Formula & Space group & Case & lab value & Theory & Remark & Result \\
\hline
AlB2-type B$_{2}$Mg & No. 191 & +4.5% uniaxial strain along [1-100] & - & PBE & without LO-TO splitting & top optical phonon 678 cm⁻¹ \\
InGaN2 & P3m1 & at 6 GPa & In0.5Ga0.5N (alloy, wurtzite, P63mc): band gap 1.75 eV (film, 295 K, optical absorption) & GW (G₀W₀@LDA) & - & calculated band gap 1.0 eV \\
rock-salt NaF & Fm-3m & - & volume 12.44 Å³/atom (303 K, diffraction) & PBE+D3 & - & volume 12 Å³ per atom \\
ScAl2B3N6 & P-6m2 & - & - & r2SCAN+D3(BJ) & - & density of states within about 0.4 eV of the Fermi level 0.108 states/eV per atom \\
Al$_{3}$C$_{4}$Ti$_{2}$ & No. 194 & -0.5% biaxial strain in the (11-20) plane & - & PBE & - & calculated band gap 0.0 eV \\
Mg3Cd3SeTe5 & P3m1 & +2.4% biaxial strain in the (10-10) plane & - & PBEsol & - & volume 33 Å³ per atom \\
ordered AlP$_{0.2}$As$_{0.8}$ & No. 119 & on the lattice of Ga5PAs4 & - & PBE & - & mean distance to the nearest neighbour 2.462 Å; mean distance from the Al site to its 4 nearest neighbours 2.468 Å \\
GeN$_{4}$Si$_{2}$ & No. 9 & - & - & PBE+D3(BJ) & doubtful: it includes the strain energy of another functional's geometry & energy of formation -0.8 eV per atom \\
ZrO2 & P42/nmc & -2.4% uniaxial strain along [001] & unstrained ZrO2 (tetragonal, P42/nmc): band gap 5.8 eV & GLLB-SC & - & calculated band gap 6.9 eV \\
Si5CGe4 & R3m & -2% uniaxial strain along [0001] & - & r²SCAN & - & volume 19 Å³ per atom \\
ordered Co$_{2}$Si$_{0.75}$Ge$_{0.25}$ & No. 6 & spins ferromagnetic & - & PBEsol & - & net moment 0.2 μB per atom \\
Mo$_{2}$S$_{2}$SeTe & No. 156 & +1% biaxial strain in the (0001) plane, other dimensions held & - & GW (G₀W₀@PBEsol) & doubtful: the step to a band edge, which was taken from another method's bands, may not hold here & calculated band gap 0.6 eV \\